- O1-CoO2 [P-3m1]: DFT-r2SCAN (remark: the magnetic order is undecided) magnetic moment 0.00 μB/atom
- Hf2CoGa8 [P4/mmm, tetragonal]: BEEF-vdW ΔHf -0.31 eV atom⁻¹
- Zr-doped Cu (0.075% Zr, grain size d = 200 nm, Σ5(310) GBs): PBE segregation energy in McLean's isotherm residual solute content in the grains 0.018 at%
- Tl2Zn3Ga4S12 [I-4, tetragonal]: r2SCAN+rVV10 magnetic moment 0.00 μB/atom
- Li3Sr3Al2P2 [R3m, rhombohedral]: DFT-r2SCAN magnetic moment 0.06 μB/atom
- Ag11Sb [P-3m1, trigonal]: DFT-r2SCAN magnetic moment 0.00 μB/atom
- BaTeO3 [P21/m]: DD-RSH-CAM bandgap calculated with the DD-RSH-CAM functional 4.71 eV [measured: optical gap 3.8 eV (from a Tauc plot for direct transitions, at an unstated temperature, by diffuse reflectance, on a powder)]
- Ba2Rh3Pt [R-3m, rhombohedral]: DFT-r2SCAN (remark: the magnetic order is undecided) maximum local magnetic moment 0.23 μ_B, μ_0M_s 0.06 T, magnitude of the spin polarisation of the Fermi-level density of states 36 %, energy advantage of parallel spin alignment over the best alternative arrangement 1.2 meV per magnetic atom